DFT results

N2TiW in R-3m was studied in DFT-PBEsol, where its density of states within about 0.2 eV of the Fermi level equals 0.507 states/eV per atom and its mean Fermi velocity equals 6.409 10⁵ m/s.
Within DFT-PBEsol, AlAs3Ga2 in Imm2 (under uniaxial strain of -1.6% in the [010] direction) (remark: without LO-TO splitting) is found to have a top optical phonon of 361 cm-1.
Within DFT-r2SCAN, Mo7Ti in C2/m (under uniaxial strain of -1% in the [001] direction) is found to have a volume of 15.6 Å³/atom.
Co5Ni2SiGe3 in P-6m2 was studied in DFT-PBE (remark: doubtful: it includes the strain energy of another functional's geometry), where its energy of formation equals -0.12 eV/atom.
GaInN2 in P3m1 (under uniaxial strain of +1.5% in the [1-100] direction) was studied in GW (G0W0 from PBEsol), where its computed band gap equals 0.93 eV. Measurements on In0.5Ga0.5N (alloy, wurtzite, P63mc) find a band gap of 1.75 eV (film, 295 K, optical absorption).
Within DFT-PBE, Ba3Co4Sn4 in I-43m is found to have a lattice constant a of 8.085 Å.
chromium(III) fluoride in R-3c (collinear AFM, moments changing sign from one (0001) plane to the next) was studied in DFT-PBEsol, where its net moment equals 0.00 μB/atom.
O4SiSn in Cmmm (+0.8% (100) biaxial strain) was studied in GW (G0W0 from PBE), where its computed band gap equals 3.50 eV.
N6Nb5V in P-6m2 (-1% (11-20) biaxial strain) was studied in PET-OMAD-S (machine-learned potential), where its energy relative to the unstrained cell equals 3.661 meV/atom and its mean in-plane stress, positive in tension equals -5.800 GPa.
HfSi4W in Amm2 was studied in SCAN, where its volume equals 14.8 Å³/atom.
FGe2N in Aem2 was studied in rev-vdW-DF2 (remark: doubtful), where its hole mass (harmonic mean over directions) equals 0.651 m_e.
Sc2GaN3 in Immm (on the lattice of Sc2InN3) was studied in PET-MAD-S 1.6 (machine-learned potential), where its bulk modulus equals 143 GPa.